[DFT-PBE] Li2MnTa3O8 (R3m): magnetic moment per atom = 0.30 μB/atom
[rev-vdW-DF2] 2H-WTe2 (P63/mmc), +1.5% biaxial strain in the (0001) plane, other dimensions held: nearest-neighbor distance averaged over all atoms = 2.747 angstrom, minimum first-shell distance around Te = 2.747 angstrom, distance from Te to its farthest first-shell neighbor = 2.747 angstrom
[DFT-PBEsol] wurtzite gallium nitride (P63mc, No. 186), +4.5% shear strain between [1-100] and [0001]: nearest-neighbor distance averaged over all atoms = 1.939 angstrom, minimum first-shell distance around Ga = 1.937 angstrom, distance from Ga to its farthest first-shell neighbor = 1.956 angstrom
[r2SCAN+rVV10] Ga2AlP2Sb (P3m1, No. 156): VRH shear modulus G = 45.31 GPa, E_VRH = 113.3 GPa, single-crystal elastic constant C11 = 143.7 GPa, single-crystal elastic constant C12 = 43.87 GPa, single-crystal elastic constant C13 = 36.40 GPa
[DFT-r2SCAN] VNbN2 (P3m1, No. 156), at 10 GPa: average volume per atom = 11.0 Å³ per atom
[DFT (LDA)] HfTa (P4/mmm, No. 123): formation energy = 0.20 eV/atom
[PET-OMAD-S (machine-learned potential)] AuMg4As3 (P-6m2, No. 187): formation energy = -0.25 eV/atom
[WC] KYHf2S6 (Amm2, No. 38): hole effective mass (harmonic mean over directions) = 0.809 m₀
[DFT-PBE] ordered Ge0.125Si0.875C (R3m, No. 160): average volume per atom = 10.7 Å³ per atom
[LAK] AlB3P4 (C2/m) (remark: doubtful: it includes the strain energy of another functional's geometry): formation energy = -0.03 eV/atom
[DFT-PBE] ZrTiSi2 (Pmn21), +3% uniaxial strain along [100], other dimensions held: nearest-neighbor distance averaged over all atoms = 2.579 angstrom, minimum first-shell distance around Ti = 2.629 angstrom, distance from Ti to its farthest first-shell neighbor = 2.777 angstrom
[DFT-PBE] Cd6SeSTe4 (P3, No. 143), +2.4% uniaxial strain along [1-100], other dimensions held: calculated electronic band gap = 0.33 eV
[DFT-PBE] VMoO5 (vanadyl molybdate) (I4mm, No. 107): density = 3.226 g/cm^3, nearest-neighbor distance averaged over all atoms = 1.825 angstrom, lattice constant a = 5.109 angstrom, c-axis length = 8.949 angstrom, mean distance between the vanadium site and the 5 closest atoms = 1.833 angstrom
[PBE+D3(BJ)] MgAl2SiO6 (P-3m1), +3% biaxial strain in the (0001) plane: perpendicular strain ε_⊥ along the (0001) normal = -2.436 %
[DFT-PBEsol] CoAl3 (P4/mmm), +2.4% biaxial strain in the (001) plane (remark: doubtful): strain-induced change in total energy = 9.811 meV/atom
[HSE06@PBE] AlB2N3 (Cmcm, No. 63), at 2 GPa: calculated direct gap E_g,dir = 4.221 eV
[optB88-vdW] ScV2N2I (P-6m2, No. 187): D(E) averaged from about 0.2 eV below to about 0.2 eV above E_F = 0.790 states/eV per atom, electron spin polarization in an energy window around E_F = 0.09 %, highest spin magnetic moment among all atomic sites = 0.501 μB
[DFT-PBEsol] Mg3Al2N4 (C2/c, No. 15) (remark: without LO-TO splitting): maximum zone-center phonon frequency (no LO-TO splitting) = 783 cm-1
[WC] PbSrZr2O6 (Cmmm, No. 65): electron band mass = 0.60 m₀
[GLLB-SC] GeS (germanium monosulfide) (R3m, No. 160), -1% uniaxial strain along [0001]: calculated electronic band gap = 0.36 eV [measured: unstrained GeS (Pnma): band gap 1.59 eV (single crystal, room-temperature absorption)]
[DFT-PBEsol] In2B2P3As (Pmm2, No. 25), +0.75% biaxial strain in the (100) plane: distance from In to its farthest first-shell neighbor = 2.574 angstrom, perpendicular strain ε_⊥ along the (100) normal = -0.704 %
[SevenNet-l3i5 (machine-learned potential)] Ga5Al3As4Sb4 (Cm, No. 8): min. optical phonon freq. at Γ (imag. as negative) = 39.84 cm-1
[DFT (LDA)] Si2CGe (I-42d, No. 122): calculated direct gap E_g,dir = 0.483 eV
[SevenNet-l3i5 (machine-learned potential)] GaNbC2 (P63mc, No. 186), on the lattice of GaVC2 (remark: without LO-TO splitting): maximum zone-center phonon frequency (no LO-TO splitting) = 789 cm-1